Computed values

[SCAN] Na3VB6O13 (space group P212121): lattice constant a = 7.625 Å, lattice constant b = 10.144 Å, lattice constant c = 12.375 Å; vs expt.: a = 7.736, b = 10.188, c = 12.57 Å (273 K, diffraction, on the paper's own axes)